DFT results

Task: estimate the PBEsol ΔSCF, scaled to measurement result for LiCaMgSiN₃ (C2/m).
Answer: estimated E_abs (Ce³⁺, lowest 4f→5d) 2.47 eV

Task: estimate the HSE06 hybrid DFT result for zinc-blende CdSe (F-43m).
Answer: computed band gap 1.49 eV
As measured, CdSe (F-43m) has a band gap of 1.7 eV (zincblende, 300 K).

Task: estimate the r2SCAN meta-GGA result for K2Ge2O3 (I213).
Answer: compression modulus 35 GPa

Q: What does r2SCAN meta-GGA give for Hf₄Fe₄Sn₃Sb (P4̄3m)?
A: The V/N is 19.8 Å^3/atom.

Task: estimate the r2SCAN meta-GGA result for K₂PdSi₅S₁₂ (P4/n).
Answer: V/N 26.9 Å^3/atom

Q: What does r2SCAN meta-GGA give for Ba₃GaN₃ (P6₃/m)?
A: The computed Eg^dir is 0.74 eV.

Q: What does r²SCAN+rVV10 give for LaRu2Si (Cmcm)?
A: The net spin moment is 0.00 μ_B/atom.

Task: estimate the r²SCAN+rVV10 result for Rb₄LiSc₂CuP₄ (P4̄2m).
Answer: heat of formation -0.86 eV/atom

Q: What does r2SCAN meta-GGA give for a neutral Ag vacancy in Ba₈Ag₂As₂Se₃S (P4̄m2) (Ag-rich growth conditions)?
A: The E_f is -0.19 eV.

Task: estimate the r²SCAN+rVV10 result for ZnSn₂Sb (I4̄2d).
Answer: V/N 31.4 Å^3/atom

Task: estimate the r²SCAN+rVV10 result for Lu5Bi3S12 (Pm).
Answer: V/N 23.0 Å^3/atom

Task: estimate the r²SCAN+rVV10 result for Hf4Nb8InSi12Sb8Te4 (Cmmm).
Answer: V/N 20.0 Å^3/atom

Task: estimate the G0W0 with the Bethe-Salpeter equation (from r²SCAN) result for cubic perovskite strontium metasilicate (remark: estimated for the indirect exciton, with the direct one at 6.32 eV).
Answer: computed optical band gap (G0W0-BSE) 5.58 eV

Task: estimate the r2SCAN meta-GGA result for Hf6ON2 (P-31m).
Answer: G 110 GPa and modulus of elasticity 277 GPa

Q: What does r2SCAN meta-GGA give for a neutral O vacancy in CdSc4Hf(AsO4)6 (C2)?
A: The change in total cell magnetization due to one vacancy is 0.00 μ_B.

Q: What does RPBE give for the (11-29) surface of Ca2Ir5Ga2 (R-3m)?
A: The nitrogen adsorption energy calculated with the RPBE functional is -0.72 eV.

Task: estimate the r²SCAN+rVV10 result for Ba₃Ge₂Se₂(010) (Amm2).
Answer: E_surf 0.43 J/m^2

Task: estimate the r2SCAN meta-GGA result for TiTa₅Re₁₀N₂₄ (C2/m).
Answer: V/N 11.0 Å^3/atom

Task: estimate the r2SCAN meta-GGA result for La₂BiO₂(101̄) (P2₁/c).
Answer: E_surf 0.84 J/m^2

Q: What does r2SCAN meta-GGA give for BaMgTe2 (Pnma)?
A: The ρ is 4.67 g/cm3, the ΔE vs. competing phases is 33 meV per atom and the crystal binding energy relative to isolated atoms is 3.63 eV/atom.

Task: estimate the HSE06 hybrid DFT result for Li2CdSe2 (P42/nmc).
Answer: computed band gap 2.48 eV

Q: What does r2SCAN meta-GGA give for cobalt mononitride (P4₂/mnm)?
A: The net spin moment is 0.00 μ_B/atom.

Q: What does r2SCAN meta-GGA give for PZT 50/50 (P4mm)?
A: The heat of formation is -2.62 eV/atom.

Task: estimate the r2SCAN meta-GGA result for TiV₄W₈Hg₂ (C2/m).
Answer: heat of formation -0.07 eV/atom